Compound	Symmetry	Case	Functional	Remark	Result	measured
AgBS2	C2/m	on the lattice of AgBSe2	DFT-PBEsol	-	density of states within about 0.2 eV of the Fermi energy 0.413 states/eV per atom	-
ZrGa2Al3	P-4m2	-	DFT (LDA)	-	density of states within about 0.2 eV of the Fermi energy 0.385 states/eV per atom	-
Nb5Mo3	P4/mmm	+2% biaxial strain in the (100) plane	DFT-HSE06	-	density of states within about 0.2 eV of the Fermi energy 0.747 states/eV per atom; strain energy Es 17.41 meV per atom; direction-averaged in-plane stress σip (positive for tension) 7.865 GPa	-
CdTlF6	P-1	-	r2SCAN+D3(BJ)	-	density of states within about 0.2 eV of the Fermi energy 0.563 states/eV per atom	-
ZrO	P-62m	in the TiO lattice	MS2	-	density of states within about 0.2 eV of the Fermi energy 0.043 states/eV per atom	-
Hf3SiC	Pm-3m	-	DFT-PBEsol	-	density of states within about 0.2 eV of the Fermi energy 0.704 states/eV per atom; Hill-averaged shear modulus GH 29.51 GPa; E_Hill 83.53 GPa; c11 244.3 GPa; c12 123.8 GPa; c44 17.49 GPa	-
tetragonal Mn3Ga	-	uniaxial [001] strain of -2%	PBEsol+SOC	-	density of states within about 0.2 eV of the Fermi energy 0.791 states/eV per atom; maximum atom-resolved spin moment 2.981 μB; maximum magnitude of the site-projected orbital moment 0.020 μB	unstrained Mn3Ga (I4/mmm): ordered moment 2 μB (powder, for Mn, neutron diffraction)
CaPdGa6	P4/mmm	-	MS-PBEl	doubtful: the cell isn't fully relaxed	density of states within about 0.2 eV of the Fermi energy 0.261 states/eV per atom	-